Q: What does r²SCAN+rVV10 give for monoclinic RuSiO5 in C2/c (remark: the magnetic order is undecided)?
A: The largest atomic magnetic moment is 0.99 μB, the spontaneous magnetization is 0.00 T, the abs(P(E_F)) is 0.00 % and the magnetic energy difference ΔE = E_other − E_FM (lowest-energy other order) is -1 meV per magnetic atom.

Q: What does DFT (r2SCAN) give for trigonal ScZr8Co9Ni3Sn9 in P31m?
A: The largest atomic magnetic moment is 1.41 μB, the spontaneous magnetization is 0.00 T and the abs(P(E_F)) is 0.00 %.

Task: estimate the r²SCAN+U result for hexagonal BaFe12O19 in P63/mmc.
Answer: largest atomic magnetic moment 3.96 μB, spontaneous magnetization 0.66 T and magnetic energy difference ΔE = E_other − E_FM (lowest-energy other order) -231 meV per magnetic atom
In experiments on it, the ordered moment is 4.27 μB (single crystal, for Fe, 4 K, single-crystal neutron diffraction) and the saturation magnetisation is 0.47 T (hexaferrite).

Task: estimate the DFT (r2SCAN) result for orthorhombic Y2TiAl in Immm (remark: the magnetic order is undecided).
Answer: largest atomic magnetic moment 0.69 μB, spontaneous magnetization 0.09 T and abs(P(E_F)) 26 %

Task: estimate the r²SCAN+rVV10 result for trigonal MnAuNbS4 in P-3m1 (remark: the magnetic order is undecided).
Answer: largest atomic magnetic moment 3.31 μB, spontaneous magnetization 0.31 T, abs(P(E_F)) 47 % and magnetic energy difference ΔE = E_other − E_FM (lowest-energy other order) 0.0 meV per magnetic atom

Task: estimate the r²SCAN+U result for tetragonal Rb3LiMn2InF11 in P4/nmm (remark: the magnetic order is undecided).
Answer: largest atomic magnetic moment 4.22 μB and spontaneous magnetization 0.00 T

Q: What does DFT (r2SCAN) give for tetragonal CrRuAl3 in P4/nmm?
A: The largest atomic magnetic moment is 2.54 μB, the spontaneous magnetization is 0.00 T and the abs(P(E_F)) is 0.00 %.

Task: estimate the r²SCAN+rVV10 result for tetragonal Pd2Au2MoTe5 in P4/mmm.
Answer: largest atomic magnetic moment 2.06 μB, spontaneous magnetization 0.11 T, abs(P(E_F)) 21 % and magnetic energy difference ΔE = E_other − E_FM (lowest-energy other order) 4 meV per magnetic atom

Q: What does DFT (r2SCAN) give for monoclinic Ba3IrO6 in C2/m?
A: The largest atomic magnetic moment is 1.20 μB, the spontaneous magnetization is 0.00 T and the magnetic energy difference ΔE = E_other − E_FM (lowest-energy other order) is -27 meV per magnetic atom.

Task: estimate the DFT (r2SCAN) result for triclinic PmUSn3 in P-1 (remark: 4f moments left out; the magnetic order is undecided).
Answer: largest atomic magnetic moment 2.71 μB, spontaneous magnetization 0.28 T, abs(P(E_F)) 49 % and magnetic energy difference ΔE = E_other − E_FM (lowest-energy other order) 0.0 meV per magnetic atom

Q: What does r²SCAN+U give for monoclinic CuNi2PtO5 in Cm (remark: the magnetic order is undecided)?
A: The largest atomic magnetic moment is 1.69 μB, the spontaneous magnetization is 0.24 T and the abs(P(E_F)) is 30 %.

Q: What does DFT (r2SCAN) give for orthorhombic Y2Fe2GaGe2Si in Amm2?
A: The largest atomic magnetic moment is 2.69 μB, the spontaneous magnetization is 0.42 T, the abs(P(E_F)) is 0.00 % and the magnetic energy difference ΔE = E_other − E_FM (lowest-energy other order) is 6 meV per magnetic atom.

Q: What does r²SCAN+U give for Li9Al13Cr6O30 in P2/m?
A: The largest atomic magnetic moment is 2.81 μB, the spontaneous magnetization is 0.00 T and the magnetic energy difference ΔE = E_other − E_FM (lowest-energy other order) is -382 meV per magnetic atom.

Task: estimate the DFT (r2SCAN) result for hexagonal La7Ga3 in P63mc.
Answer: largest atomic magnetic moment 0.28 μB, spontaneous magnetization 0.00 T, abs(P(E_F)) 0.00 % and magnetic energy difference ΔE = E_other − E_FM (lowest-energy other order) -19.5 meV per magnetic atom

Q: What does DFT (r2SCAN) give for tetragonal CrTiO4 in I41md?
A: The largest atomic magnetic moment is 1.78 μB, the spontaneous magnetization is 0.39 T, the abs(P(E_F)) is 100 % and the magnetic energy difference ΔE = E_other − E_FM (lowest-energy other order) is 18.2 meV per magnetic atom.

Task: estimate the r²SCAN+U result for rhombohedral Ti3V10O16 in R-3m.
Answer: largest atomic magnetic moment 2.16 μB, spontaneous magnetization 0.00 T and magnetic energy difference ΔE = E_other − E_FM (lowest-energy other order) -240 meV per magnetic atom

Task: estimate the DFT (r2SCAN) result for orthorhombic Co5Ir2Ga in Cmmm.
Answer: largest atomic magnetic moment 2.18 μB, spontaneous magnetization 1.28 T, abs(P(E_F)) 61 % and magnetic energy difference ΔE = E_other − E_FM (lowest-energy other order) 91 meV per magnetic atom

Task: estimate the r²SCAN+U result for trigonal Sr2LaMn2FeO9 in P-3c1.
Answer: largest atomic magnetic moment 3.88 μB, spontaneous magnetization 0.00 T and magnetic energy difference ΔE = E_other − E_FM (lowest-energy other order) -6 meV per magnetic atom

Task: estimate the DFT (r2SCAN) result for tetragonal TiCo2Be in P4/mmm.
Answer: largest atomic magnetic moment 0.96 μB, spontaneous magnetization 0.00 T, abs(P(E_F)) 0.00 % and magnetic energy difference ΔE = E_other − E_FM (lowest-energy other order) -57 meV per magnetic atom

Q: What does r²SCAN+U+rVV10 give for orthorhombic MnSnVO6 in Pca21 (remark: the magnetic order is undecided)?
A: The largest atomic magnetic moment is 4.00 μB, the spontaneous magnetization is 0.49 T and the magnetic energy difference ΔE = E_other − E_FM (lowest-energy other order) is 0.0 meV per magnetic atom.

Task: estimate the DFT (r2SCAN) result for rhombohedral Sr2Y2CP2 in R-3m.
Answer: largest atomic magnetic moment 0.59 μB, spontaneous magnetization 0.00 T, abs(P(E_F)) 0.00 % and magnetic energy difference ΔE = E_other − E_FM (lowest-energy other order) -8 meV per magnetic atom

Q: What does DFT (r2SCAN) give for orthorhombic La2PdIrO6 in Pnma?
A: The largest atomic magnetic moment is 0.37 μB, the spontaneous magnetization is 0.00 T and the magnetic energy difference ΔE = E_other − E_FM (lowest-energy other order) is -58 meV per magnetic atom.

Task: estimate the r²SCAN+U result for orthorhombic TiV2O4 in Ama2.
Answer: largest atomic magnetic moment 2.14 μB, spontaneous magnetization 0.00 T and magnetic energy difference ΔE = E_other − E_FM (lowest-energy other order) -206 meV per magnetic atom

Task: estimate the r²SCAN+rVV10 result for MnSb2Se5 in P21/m.
Answer: largest atomic magnetic moment 4.24 μB, spontaneous magnetization 0.00 T, abs(P(E_F)) 0.00 % and magnetic energy difference ΔE = E_other − E_FM (lowest-energy other order) -18 meV per magnetic atom

Q: What does DFT (r2SCAN) give for orthorhombic Fe24AsSe3S20 in Cmm2?
A: The largest atomic magnetic moment is 2.98 μB, the spontaneous magnetization is 0.00 T and the abs(P(E_F)) is 0.00 %.

Q: What does r²SCANh give for orthorhombic CaAlTa2O6 in Pmmm?
A: The largest atomic magnetic moment is 0.24 μB, the spontaneous magnetization is 0.00 T and the magnetic energy difference ΔE = E_other − E_FM (lowest-energy other order) is -5 meV per magnetic atom.

Q: What does r²SCAN+U+rVV10 give for triclinic Bi2Ni2O5 in P-1?
A: The largest atomic magnetic moment is 1.66 μB, the spontaneous magnetization is 0.00 T and the magnetic energy difference ΔE = E_other − E_FM (lowest-energy other order) is -86 meV per magnetic atom.

Task: estimate the r²SCAN+U result for Ti7Tc3O20 in I41md (remark: the magnetic order is undecided).
Answer: largest atomic magnetic moment 1.62 μB and spontaneous magnetization 0.00 T

Q: What does DFT (r2SCAN) give for TaFeSi in Pnma?
A: The largest atomic magnetic moment is 2.17 μB, the spontaneous magnetization is 0.00 T, the abs(P(E_F)) is 0.00 % and the magnetic energy difference ΔE = E_other − E_FM (lowest-energy other order) is -80 meV per magnetic atom.

Q: What does r²SCAN+rVV10 give for monoclinic BiNiO2F in Cc?
A: The largest atomic magnetic moment is 1.58 μB, the spontaneous magnetization is 0.00 T and the magnetic energy difference ΔE = E_other − E_FM (lowest-energy other order) is -86 meV per magnetic atom.

Q: What does DFT (r2SCAN) give for hexagonal La2RhSe in P63/mmc (remark: the magnetic order is undecided)?
A: The largest atomic magnetic moment is 0.04 μB, the spontaneous magnetization is 0.03 T, the abs(P(E_F)) is 7 % and the magnetic energy difference ΔE = E_other − E_FM (lowest-energy other order) is 1 meV per magnetic atom.

Q: What does DFT (r2SCAN) give for rhombohedral BiRuTcO6 in R3?
A: The largest atomic magnetic moment is 1.29 μB and the spontaneous magnetization is 0.00 T.